First-principles data

rhombohedral Pb2MgSnTe4 (No. 160), on the lattice of Pb2CdSnTe4 by vdW-DF-C09 -> calculated VBM–CBM gap 0.36 eV
tetragonal Ga2SiTe (No. 122), +2% uniaxial strain along [001], other dimensions held by TPSSh -> calculated VBM–CBM gap 1.32 eV
tetragonal LaCoP (No. 109), +1.6% biaxial strain in the (001) plane by PBEsol+SOC -> calculated VBM–CBM gap 0.00 eV
velikite (Cu2HgSnS4), -2.4% uniaxial strain along [100] by optPBE-vdW -> calculated VBM–CBM gap 0.00 eV; vs experimental value: unstrained Cu2HgSnS4 (I-42m): band gap 0.9 eV (powder, diffuse reflectance)